formula & space group & case & theory & remark & result & observed \\
\hline
K1 P2 S7 Sb1 & C2 & - & PBE & - & lattice parameter a 9.068 Å; cell parameter along the b axis 10.40 Å; unit cell dimension c 6.895 Å & - \\
C15 TiCo$_{2}$ & - & zirconium substituting for titanium, 25% Zr doping & r²SCAN & - & lattice parameter a 6.648 Å; mean dopant–neighbour distance over the 16 closest atoms 2.817 Å; atomic volume change ΔΩ/Ω$_{0}$ 3.203 % & - \\
GaSb & Cmc21 & Sn substituting for Sb, under -1% of biaxial strain in the (10-10) plane, 6.25% Sn & PBEsol & - & lattice parameter a 4.264 Å; cell parameter along the b axis 7.499 Å; unit cell dimension c 7.026 Å; mean dopant–neighbour distance over the 4 closest atoms 2.594 Å; atomic volume change ΔΩ/Ω$_{0}$ -0.168 % & - \\
ordered Sc$_{0.5}$In$_{0.5}$N & R-3m & - & r²SCAN & - & lattice parameter a 3.265 Å; unit cell dimension c 15.69 Å & - \\
ordered Ga$_{0.5}$Al$_{3.5}$N$_{3}$P & P1 & - & PBE & - & lattice parameter a 3.322 Å; cell parameter along the b axis 5.730 Å; unit cell dimension c 11.24 Å & - \\
Cd1 O3 Zn2 & P3m1 & gallium substituting for zinc (site 1 of 2), 1 out of 8 & PBE & - & lattice parameter a 3.360 Å; unit cell dimension c 8.488 Å; mean dopant–neighbour distance over the 4 closest atoms 1.919 Å; atomic volume change ΔΩ/Ω$_{0}$ 0.033 % & - \\
As2 K2 S6 Sn1 & P-3 & - & LDA & - & lattice parameter a 6.598 Å; unit cell dimension c 7.050 Å; density 3.368 g/cm^3; mean nearest-neighbour (NN) spacing 2.449 Å; As–neighbour distance averaged over the 3 closest atoms 2.273 Å & a = 6.717, c = 7.204 Å (single crystal, single-crystal X-ray diffraction); As2 K2 S6 Sn1 (phase not stated): density = 3.18 g/cm³ (calculated from X-ray cell) \\
Bi2 Fe1 O6 Ru1 & R3 & nickel substituting for iron, 1 out of 4 & PBEsol & not the ground state & lattice parameter a 5.614 Å; unit cell dimension c 13.23 Å; mean dopant–neighbour distance over the 6 closest atoms 2.051 Å; atomic volume change ΔΩ/Ω$_{0}$ -0.587 % & - \\